WMoS4 (space group P-6m2), +1% biaxial strain in the (0001) plane; r2SCAN+rVV10; hole mass (harmonic mean over directions): 0.667 m_e; energy relative to the unstrained cell: 3.313 meV/atom; mean in-plane stress, positive in tension: 2.894 GPa
CoNi₃Si₈ (space group Cmmm), +1% [001] uniaxial strain; CHGNet 0.3.0 (machine-learned potential); volume: 13.1 Å³ per atom
TiTaCo3Al3 (space group Pmm2), at 3 GPa; MACE-MPA-0 (machine-learned potential); volume: 13.4 Å³ per atom
LaVSi₃ (space group P6₃/mmc); DFT-PBE; volume: 18.0 Å³ per atom
Mn3Fe3SnGe (space group P-6m2), at 10 GPa; DFT-PBE; density of states within about 0.2 eV of the Fermi level: 0.782 states/eV per atom; spin polarisation near the Fermi level: 22.19 %; largest spin moment on one atom: 1.758 μB
LiMnSnO₄ (space group Pmc2₁), spin polarization neglected; revTPSS (remark: doubtful: it includes the strain energy of another functional's geometry); energy relative to the ferromagnetic start: 1333 meV per Mn atom
BaTi₃O₆ (space group P4/mmm); r2SCAN+rVV10; magnetic moment: 0.19 μB per atom
Sc₂Ni₂SnS (space group R3m), +1% equibiaxial strain in (0001); DFT-PBEsol; strain normal to the (0001) plane: -0.633 %
ordered RuSi₀.₂₅Ge₀.₇₅ (space group R3); DFT-HSE06; calculated smallest direct gap: 0.787 eV
Al2NP (space group P3m1), +2% biaxial strain in the (11-20) plane; PET-OMAD-S (machine-learned potential) (remark: without LO-TO splitting); highest zone-center phonon: 610 cm⁻¹
Be₈VZn₄ (space group I4/mmm); DFT-PBE; formation energy: -0.01 eV per atom
HfCoPdSi2 (space group Cmme); PET-OMat-S (machine-learned potential); shear modulus (Hill average): 70.91 GPa; Young's modulus (Hill average): 186.8 GPa; Poisson's ratio (Hill average): 0.317; longitudinal speed of sound in a polycrystal: 5.388 km/s; transverse speed of sound in a polycrystal: 2.790 km/s; elastic Debye temperature: 380.6 K
Ta₂Nb₄AsP₅ (space group Cm); optB88-vdW (remark: doubtful: it includes the strain energy of another functional's geometry); formation energy: -0.89 eV per atom
zinc-blende ZnSe (space group F-43m), -1% uniaxial strain along [111]; Stillinger-Weber (force field); volume: 22.7 Å³ per atom; vs experiment: unstrained ZnSe (F-43m): volume 22.55 Å³/atom (diffraction)
ordered WGe₀.₂Si₁.₈ (space group Fmm2); PET-MAD-S 1.6 (machine-learned potential) (remark: without LO-TO splitting); highest zone-center phonon: 438 cm⁻¹
ordered Hf₀.₅Ti₀.₅Se₁.₅Te₀.₅, sheet; DFT-r2SCAN (remark: doubtful); work function: 5.08 eV
ordered HfS₁.₂₅Se₀.₂₅Te₀.₅ (space group P3m1), at 2 GPa; rev-vdW-DF2; volume: 22.8 Å³ per atom
ordered Hf₀.₇₅Zr₀.₂₅O₂ (space group Cmmm), at 5 GPa; MACE-MPA-0 (machine-learned potential); volume: 10.8 Å³ per atom
NaAgO (space group I4/mmm), I4/mmm symmetry prior to optimization; DFT-PBEsol; lattice constant a: 9.360 Å; lattice constant c: 4.638 Å; density: 4.801 g/cm³; mean distance to the nearest neighbour: 2.141 Å; shortest distance from Ag to another atom: 2.044 Å; vs experiment: a = 9.52, c = 4.617 Å (diffraction)
InAl₂Sb₃ (space group P3m1); PBEsol+SOC; hole mass (harmonic mean over directions): 0.072 m_e
Ca₂Hf₂GeCl₅ (space group Immm); DFT-PBEsol; volume: 22.4 Å³ per atom
BiSbSe2Te (space group R3m); PBE+D3(BJ); lowest optical phonon at the zone centre (negative if imaginary): 46.64 cm⁻¹
BaPbO₃ (space group P6₃/mmc); DFT-PBE; volume: 18.5 Å³ per atom; vs experiment: BaPbO3 (C2/m): volume 15.47 Å³/atom (diffraction)
InF3 (space group Pm-3m), -1.2% biaxial strain in the (001) plane; DFT-r2SCAN (remark: doubtful); hole mass (harmonic mean over directions): 1.423 m_e